DFT results

ilmenite-type ZnGeO3 (R-3)
functional: DFT (PBEsol)
bulk modulus: 185 GPa

Ni₆BSn₂ (Fm3̄m, #225)
functional: hybrid DFT (HSE06)
bulk modulus: 179 GPa

TiSnS₄ (I4̄, #82)
functional: DFT (PBEsol)
bulk modulus: 14 GPa

AgY2ScC (P4/mmm)
functional: hybrid DFT (HSE06)
bulk modulus: 83 GPa

BaAlGaO₄ (P1, #1)
functional: SevenNet-0 (machine-learned potential)
bulk modulus: 72 GPa

Al₆As₅Sb (P3m1, #156)
functional: DFT (PBEsol)
bulk modulus: 68 GPa

CdIn₂SiP₄ (I4̄2m, #121)
functional: DFT (PBEsol)
bulk modulus: 74 GPa

Fr2Ag3Au3S4 (P-1)
functional: PET-MAD-S 1.6 (machine-learned potential)
remark: doubtful: it relaxed to a cell whose proportions differ from the given one's by over 8%
bulk modulus: 11 GPa

Mg₃HfTi₂Zr₃Pd₃ (Cmm2, #35)
functional: PET-OMat-S (machine-learned potential)
bulk modulus: 77 GPa

RhCuGa₂ (I4̄m2, #119)
functional: PET-OMat-S (machine-learned potential)
bulk modulus: 138 GPa

molybdenum diboride (MoB₂) (P6₃/mmc, #194)
functional: hybrid DFT (HSE06)
bulk modulus: 327 GPa
experiment: MoB2 (R-3m): bulk modulus = 296 GPa (powder, synchrotron XRD in diamond anvil cell)

Ca4As2ClI (R-3m)
functional: DFT (PBEsol)
bulk modulus: 35 GPa

Cs2PdH6 (Fm-3m)
functional: PET-OMAD-S (machine-learned potential)
bulk modulus: 13 GPa

K₂SrLa₃Ca₆ (I4mm, #107)
functional: DFT (PBEsol)
bulk modulus: 13 GPa

Rh₂PtAl (P4/mmm, #123)
functional: PET-OMat-S (machine-learned potential)
bulk modulus: 212 GPa

Fr₅HF₄ (I4/m, #87)
functional: PET-MAD-S 1.6 (machine-learned potential)
bulk modulus: 23 GPa

Ca₂AgSn (P4/mmm, #123)
functional: PET-OMAD-S (machine-learned potential)
bulk modulus: 39 GPa

Zr₂GeC (R3m, #160)
functional: DFT (PBEsol)
bulk modulus: 152 GPa

Sc5AlSb6 (R3)
functional: MACE-MPA-0 (machine-learned potential)
bulk modulus: 51 GPa

Cd₂ScGe (P4/mmm, #123)
functional: DFT-LDA
bulk modulus: 86 GPa

NiCu₆Zn (P4/mmm, #123)
functional: DFT (PBEsol)
bulk modulus: 168 GPa

PtS (P42/mmc)
functional: DFT (r2SCAN)
bulk modulus: 145 GPa

BaNa₂HfSe₃S (Cm, #8)
functional: MACE-MPA-0 (machine-learned potential)
bulk modulus: 23 GPa

Sr₃Ca₃Pt₃Ag₂Au (C2, #5)
functional: DFT (PBEsol)
bulk modulus: 51 GPa